Calculated properties

Cd2SeTe [R-3m] (+2.4% uniaxial strain along [0001], other dimensions held) was studied in PBEsol, where its average distance from each atom to its closest neighbor equals 2.901 angstrom, its shortest Cd–neighbor distance in the first coordination shell equals 2.864 angstrom and its maximum first-shell bond length around cadmium equals 3.013 angstrom. TiSi₂O₆ [C2] was studied in PBE, where its mean distance between the titanium site and the 4 closest atoms equals 1.816 angstrom. Within PBE, barium lead tin oxide (BaPbSn₂O₆) [P4/mmm] (remark: doubtful) is found to have a directionally averaged hole effective mass (harmonic mean) of 1.194 m_e. GeHfO₄ [Cmmm] was studied in PBE, where its polycrystalline shear wave velocity equals 3.773 km s⁻¹ and its Θ_D (elastic) equals 558.0 K. Within PET-OMAD-S (machine-learned potential), titanium molybdenum nitride (Ti₃MoN₂) [Imm2] (-1% (001) biaxial strain) is found to have a V/N of 11.9 Å³/atom. 4H-silicon carbide was studied in TASK, where its calculated bandgap equals 2.95 eV. When it is measured, the band gap is 3.2 eV (4H, indirect). Within PBEsol, intermetallic LaFeNi₄ [P6̄m2] (+1.5% (0001) biaxial strain) is found to have a density of states N(E) averaged over approximately E_F ± 0.2 eV of 1.010 states/eV per atom, a spin polarization near the Fermi level of -53.83 %, a largest atomic spin magnetic moment of 2.563 Bohr magnetons, a strain energy per atom of 3.726 meV per atom and an average in-plane normal stress (+ tensile, − compressive) of 3.163 GPa. Experimentally, unstrained LaFeNi4 (alloy, P6/mmm) has an ordered moment of 2.11 μB (for Fe, 20 K, neutron powder diffraction). Within PBEsol, silver chromium diselenide (AgCrSe₂) [R3m] (NM calculation) is found to have a crystal density of 7.486 g/cm3 and an average distance from each atom to its closest neighbor of 2.453 angstrom. Within r²SCAN, tellurium-I (remark: doubtful: it relaxed to a cell whose proportions differ from the given one's by over 8%) is found to have a V/N of 36.1 Å³/atom. In experiments on it, the volume is 34.00 Å³/atom (diffraction). tetragonal perovskite strontium zirconium oxide was studied in PBE, where its enthalpy of formation equals -3.31 eV per atom. In experiments on SrZrO3 (Pnma), the formation enthalpy is -1767.3 kJ/mol (298 K). AlPO4 [I-4] was studied in SCAN, where its calculated min. direct gap equals 6.353 eV. BaZrO2 [R3m] (-3% uniaxial strain along [0001]) was studied in rev-vdW-DF2, where its V/N equals 20.3 Å³/atom. indium gallium arsenide (In₂GaAs₃) [Imm2] (cell parameters taken from In₂GaSb₃) was studied in PBEsol, where its Voigt–Reuss–Hill shear modulus equals 22.77 GPa, its modulus of elasticity (Hill average) equals 47.25 GPa, its Poisson's ratio ν_H in the Hill approximation equals 0.038, its isotropic aggregate V_P equals 3.259 km s⁻¹, its polycrystalline shear wave velocity equals 2.259 km s⁻¹ and its Θ_D (elastic) equals 229.2 K. Within PBEsol, scandium tantalum indium carbide (ScTaInC) [P6₃mc] (+0.8% (0001) biaxial strain) is found to have a lattice strain Δd/d_0 of the (0001) planes of -0.389 %. Within PBE+D3(BJ), sodium indium bromide (NaInBr₄) [P3m1] (remark: doubtful: the gap is so narrow that the bands may be crossed or inverted) is found to have a calculated bandgap of 0.13 eV. Within PBEsol, LaCo3B4O12 [R32] (+3% biaxial strain in the (0001) plane, other dimensions held) is found to have an average distance from each atom to its closest neighbor of 1.524 angstrom, a shortest B–neighbor distance in the first coordination shell of 1.377 angstrom and a maximum first-shell bond length around boron of 1.428 angstrom. InAlPAs [Pmm2] (at 2 GPa) was studied in PBE (remark: doubtful), where its relative permittivity ε_r (electronic contribution, averaged over directions) equals 10.40. Within HSE06@PBE, silver tetrafluoroaurate (AgAuF₄) [I4/mcm] is found to have a calculated bandgap of 3.20 eV. Within PET-OMat-S (machine-learned potential), RuCuAl2 [P4/mmm] (remark: without LO-TO splitting) is found to have a highest Γ-point phonon frequency of 412 cm⁻¹. Within RPBE, YAlO3 [R-3c] (remark: doubtful: it includes the strain energy of another functional's geometry) is found to have an enthalpy of formation of -3.12 eV per atom. Experiment gives YAlO3 (perovskite, Pnma) a formation enthalpy of -1813.4 kJ/mol (298 K). zirconium niobium nitride (ZrNbN₂) [P4/mmm] was studied in RPBE, where its V/N equals 11.7 Å³/atom. Within PBEsol, Ge3Si5 [Amm2] is found to have a calculated bandgap of 0.37 eV. RuAl2 [I4/mmm] was studied in PBE (remark: without LO-TO splitting), where its highest Γ-point phonon frequency equals 435 cm⁻¹. indium gallium aluminum oxide (InGaAl₂O₆) [R32] (ordered R32 structure with 0% unlike-atom pairs) was studied in SevenNet-0 (machine-learned potential), where its enthalpy of formation equals -2.33 eV per atom.